First-principles data

r2SCAN run on Be3Al2Si6O18 in P6/mcc, at 600 K finished: κ_lat = 7.7 W m-1 K-1, isotope-pure lattice thermal conductivity (LTC) = 7.8 W m-1 K-1, phonon thermal conductivity for a grain size of 100 nm = 5.1 W m-1 K-1, thermal diffusivity α (lattice only) = 2.6 mm²/s, CV per unit volume = 2.98 MJ/(m³ K), heat-capacity-weighted anharmonic phonon linewidth as a percentage of frequency = 2.5
r2SCAN run on rutile GeO2 in P42/mnm, at 300 K finished: κL,a = 39 W m-1 K-1, κ_lat (b axis) = 39 W m-1 K-1, κL along c = 62 W m-1 K-1 [measured: GeO2 (P42/mnm): thermal conductivity 52.9 W/(m K) (film, 1100 nm, along c, 300 K, time-domain thermoreflectance)]
r2SCAN run on EuIr4In2Ge4 in I-42m, at 300 K finished: κ_lat = 3.5 W m-1 K-1, isotope-pure lattice thermal conductivity (LTC) = 3.5 W m-1 K-1, phonon thermal conductivity for a grain size of 100 nm = 2.2 W m-1 K-1, thermal diffusivity α (lattice only) = 1.7 mm²/s, CV per unit volume = 2.06 MJ/(m³ K), heat-capacity-weighted anharmonic phonon linewidth as a percentage of frequency = 1.8
r2SCAN run on fct PtFe, at 600 kelvin (remark: metallic, and in good metals electrons carry most of the heat; by PBEsol, their part is 190 W/(m K) at 300 K; the lattice part leaves out scattering by electrons, so may be too high) finished: κL,a = 4.5 W m-1 K-1, κ_lat (b axis) = 4.5 W m-1 K-1, κL along c = 2.9 W m-1 K-1
r²SCAN+U run on nickel chromium titanium oxide (NiCr2TiO6) in R3, at 600 kelvin finished: κ_lat = 8.8 W m-1 K-1, isotope-pure lattice thermal conductivity (LTC) = 8.8 W m-1 K-1, phonon thermal conductivity for a grain size of 100 nm = 6.0 W m-1 K-1, thermal diffusivity α (lattice only) = 2.3 mm²/s, CV per unit volume = 3.83 MJ/(m³ K), heat-capacity-weighted anharmonic phonon linewidth as a percentage of frequency = 2.3
r2SCAN run on zirconium tin oxide (ZrSnO4) in Cmmm, at 300 kelvin finished: κ_lat = 30 W m-1 K-1, isotope-pure lattice thermal conductivity (LTC) = 31 W m-1 K-1, phonon thermal conductivity for a grain size of 100 nm = 17 W m-1 K-1, thermal diffusivity α (lattice only) = 12 mm²/s, CV per unit volume = 2.52 MJ/(m³ K), heat-capacity-weighted anharmonic phonon linewidth as a percentage of frequency = 1.3
r²SCAN+U run on francium nickel aluminum fluoride (FrNiAlF6) in Imma, at 300 kelvin finished: κ_lat = 2.2 W m-1 K-1, isotope-pure lattice thermal conductivity (LTC) = 2.3 W m-1 K-1, phonon thermal conductivity for a grain size of 100 nm = 1.9 W m-1 K-1, thermal diffusivity α (lattice only) = 0.95 mm²/s, CV per unit volume = 2.36 MJ/(m³ K), heat-capacity-weighted anharmonic phonon linewidth as a percentage of frequency = 2.4
r²SCAN+U run on ε-FeO(OH) in Pmn21, at 600 K finished: κ_lat = 6.2 W m-1 K-1, isotope-pure lattice thermal conductivity (LTC) = 6.2 W m-1 K-1, phonon thermal conductivity for a grain size of 100 nm = 4.9 W m-1 K-1, thermal diffusivity α (lattice only) = 1.5 mm²/s, CV per unit volume = 3.98 MJ/(m³ K), heat-capacity-weighted anharmonic phonon linewidth as a percentage of frequency = 4.3